Simulation summary

crystal & space group & system & experimental value & method & remark & result \\
\hline
rhombohedral ordered Cd0.5Hg0.5Se0.25Te0.75 & R3m & antimony substitutional on mercury (next to 4 Te), site fraction 1/8 & - & PBE+D3 & doubtful: it includes the strain energy of another functional's geometry & substitutional energy 1.09 eV \\
trigonal Sc2InN3 & P-3m1 & sulfur substitutional on nitrogen (next to 6 Sc), site fraction 1/12 & - & DFT (PBEsol) & - & substitutional energy 1.31 eV \\
ferroelectric LiTaO3 & - & zirconium substitutional on tantalum, site fraction 1/8 & - & DFT (PBE) & doubtful: it includes the strain energy of another functional's geometry & substitutional energy 1.52 eV \\
tetragonal BaO2 & - & calcium substitutional on barium, site fraction 1/8 & - & DFT (PBEsol) & - & calculated widest gap in the density of states around E_F 2.565 eV; calculated occupied-unoccupied gap 2.565 eV \\
Ag & - & (111) film, ≈12 Å thick, Ag → Cu substitution at the outermost Ag sites & - & r2SCAN meta-GGA & - & DOS near E_F (about ±0.2 eV) 0.300 states/eV per atom \\
cubic CrFeNi4S8 & F-43m & - & - & AM05 & - & DOS near E_F (about ±0.4 eV) 0.619 states/eV per atom \\
orthorhombic ordered Sb2Se1.5S1.5 & Pmn21 & sheet, 1L & - & r2SCAN+D3(BJ) & doubtful & IP 5.50 eV \\
wurtzite ZnSe & P63mc & - & volume = 22.39 Å³/atom (diffraction) & PET-OMAD-S+D3(BJ) (machine-learned potential) & - & volume 21.7 A^3/atom \\
(001) PdF2-type MgF2 surface & - & 5.0 Å thick film & - & DFT (PBE) & - & mean nearest-neighbour (NN) spacing 1.941 Å; film thickness t from the outermost nuclear positions 3.915 Å; minimum distance between any two atoms 1.897 Å \\
trigonal ordered WS0.5SeTe0.5 & P3m1 & bromine substitutional on selenium (site 3 of 4), Br doping level: 25% & - & HSE06 hybrid DFT & - & calculated occupied-unoccupied gap 0.000 eV \\
trigonal In2GaSbAs2 & P3m1 & neutral indium interstitial, 24-atom supercell, referenced to the pure elements & - & PBEsol+D3(BJ) & doubtful: it includes the strain energy of another functional's geometry & formation energy 1.04 eV \\
Al2SeS & P63mc & sheet, 2 layers & - & HSE06@PBE & doubtful & electron affinity 3.94 eV \\
rhombohedral CoNiSi4 & R-3m & manganese substitutional on nickel, site fraction 1/4 & - & SevenNet-l3i5 (machine-learned potential) & - & substitutional energy -0.25 eV \\
Zn3Pb & Pm-3m & - & - & DFT (PBE) & - & bulk modulus K 45 GPa \\
monoclinic ordered Sn0.375Si0.625 & Pm & - & - & SevenNet-0 (machine-learned potential) & - & enthalpy of formation 0.14 eV per atom \\
3R-NbS2 & - & sheet, 2-layer slab & - & optB88-vdW & - & energy of cleavage 0.55 J/m2 \\